How well do first-principles methods describe ThCr2Si2-type SrCo2Si2 (I4/mmm)?

Lattice constant a: expt.: 3.974 Å (powder X-ray diffraction) | calculated: DFT-PBEsol 3.899 Å; DFT-r2SCAN 3.904 Å
Lattice constant c: expt.: 10.395 Å (powder X-ray diffraction) | calculated: DFT-r2SCAN 10.86 Å; DFT-PBEsol 10.48 Å